Simulation summary

formula	symmetry	case	functional	remark	result	experiment
TiSn3C4	P3m1	-	PBEsol on HSE06 bands + SOC	-	electron mobility at 300 K (mean over directions) 158.5 cm²/(V s); electron mobility at 300 K (in the basal plane) 235.6 cm²/(V s); electron mobility at 300 K (along c) 4.365 cm²/(V s); hole mobility at 300 K (mean over directions) 99.37 cm²/(V s); hole mobility at 300 K (in the basal plane) 147.7 cm²/(V s); hole mobility at 300 K (along c) 2.685 cm²/(V s)	-
GaBAs2	R3m	-0.5% biaxial strain in the (10-10) plane	PBEsol on HSE06 bands + SOC	doubtful: the result may have an error that comes from the set-up or the analysis	electron mobility at 300 K (mean over directions) 259.9 cm²/(V s); electron mobility at 300 K (in the strained plane, on average) 231.1 cm²/(V s); electron mobility at 300 K (normal to the strained plane) 317.5 cm²/(V s); hole mobility at 300 K (mean over directions) 891.4 cm²/(V s); hole mobility at 300 K (in the strained plane, on average) 835.9 cm²/(V s); hole mobility at 300 K (normal to the strained plane) 1002 cm²/(V s)	-
zinc-blende indium nitride	-	+1.2% uniaxial strain parallel to [111]	PBEsol on HSE06 bands + SOC	-	electron mobility at 300 K (mean over directions) 12130 cm²/(V s); electron mobility at 300 K (along the stress) 11590 cm²/(V s); electron mobility at 300 K (across the stress, on average) 12400 cm²/(V s)	unstrained InN (zincblende, F-43m): electron mobility 220 cm²/(V s) (300 K)
beta-magnesium silicide	-	-	PBEsol on HSE06 bands + SOC	-	electron mobility at 300 K (mean over directions) 557.9 cm²/(V s); electron mobility at 300 K (in the strained plane, on average) 557.9 cm²/(V s); electron mobility at 300 K (normal to the strained plane) 557.9 cm²/(V s); hole mobility at 300 K (mean over directions) 166.5 cm²/(V s); hole mobility at 300 K (in the strained plane, on average) 166.5 cm²/(V s); hole mobility at 300 K (normal to the strained plane) 166.5 cm²/(V s)	electron mobility 405 cm²/(V s) (300 K, Hall mobility), hole mobility 70 cm²/(V s) (antifluorite, 298 K)
half-Heusler ZrIrSb	-	-	PBEsol on HSE06 bands + SOC	-	electron mobility at 300 K (mean over directions) 89.71 cm²/(V s); electron mobility at 300 K (in the strained plane, on average) 89.71 cm²/(V s); electron mobility at 300 K (normal to the strained plane) 89.71 cm²/(V s); hole mobility at 300 K (mean over directions) 181.7 cm²/(V s); hole mobility at 300 K (in the strained plane, on average) 181.7 cm²/(V s); hole mobility at 300 K (normal to the strained plane) 181.7 cm²/(V s)	-
zinc-blende magnesium selenide	-	+2% (110) biaxial strain	PBEsol on HSE06 bands + SOC	-	electron mobility at 300 K (mean over directions) 301.7 cm²/(V s); electron mobility at 300 K (in the strained plane, on average) 307.9 cm²/(V s); electron mobility at 300 K (normal to the strained plane) 289.4 cm²/(V s); hole mobility at 300 K (mean over directions) 24.44 cm²/(V s); hole mobility at 300 K (in the strained plane, on average) 12.07 cm²/(V s); hole mobility at 300 K (normal to the strained plane) 49.18 cm²/(V s)	-
ScAgSSe	Cm	-2% (010) biaxial strain	PBEsol on HSE06 bands + SOC	-	electron mobility at 300 K (mean over directions) 59.00 cm²/(V s); electron mobility at 300 K (in the strained plane, on average) 52.02 cm²/(V s); electron mobility at 300 K (normal to the strained plane) 72.97 cm²/(V s); hole mobility at 300 K (mean over directions) 130.2 cm²/(V s); hole mobility at 300 K (in the strained plane, on average) 91.95 cm²/(V s); hole mobility at 300 K (normal to the strained plane) 206.8 cm²/(V s)	-
MgCdZnS3	P3m1	-1.2% (0001) biaxial strain	PBEsol on HSE06 bands + SOC	-	electron mobility at 300 K (mean over directions) 308.5 cm²/(V s); electron mobility at 300 K (in the strained plane, on average) 304.0 cm²/(V s); electron mobility at 300 K (normal to the strained plane) 317.4 cm²/(V s); hole mobility at 300 K (mean over directions) 16.18 cm²/(V s); hole mobility at 300 K (in the strained plane, on average) 23.61 cm²/(V s); hole mobility at 300 K (normal to the strained plane) 1.324 cm²/(V s)	-
ordered Ga0.5Al0.5Sb	R3m	-	PBEsol on HSE06 bands + SOC	-	electron mobility at 300 K (mean over directions) 10330 cm²/(V s); electron mobility at 300 K (in the basal plane) 11370 cm²/(V s); electron mobility at 300 K (along c) 8242 cm²/(V s); electron mobility at 300 K (in the strained plane, on average) 11370 cm²/(V s); electron mobility at 300 K (normal to the strained plane) 8242 cm²/(V s)	Ga0.5Al0.5Sb (alloy, F-43m): electron mobility 119 cm²/(V s) (film, 4.1e+17 carriers per cm³, 300 K, Hall mobility, n-type, Te-doped, in the dark)
LiYS2	I41/amd	-	PBEsol on HSE06 bands + SOC	-	electron mobility at 300 K (mean over directions) 50.70 cm²/(V s); electron mobility at 300 K (in the basal plane) 63.88 cm²/(V s); electron mobility at 300 K (along c) 24.36 cm²/(V s)	-
MgZnO2	P-6m2	at 8 GPa	PBEsol on HSE06 bands + SOC	-	electron mobility at 300 K (mean over directions) 269.6 cm²/(V s); electron mobility at 300 K (in the basal plane) 284.9 cm²/(V s); electron mobility at 300 K (along c) 239.2 cm²/(V s)	-
InAl2P3	P3m1	-	PBEsol on HSE06 bands + SOC	-	electron mobility at 300 K (mean over directions) 323.6 cm²/(V s); electron mobility at 300 K (in the basal plane) 332.5 cm²/(V s); electron mobility at 300 K (along c) 305.8 cm²/(V s); electron mobility at 300 K (in the strained plane, on average) 332.5 cm²/(V s); electron mobility at 300 K (normal to the strained plane) 305.8 cm²/(V s); hole mobility at 300 K (mean over directions) 108.7 cm²/(V s)	-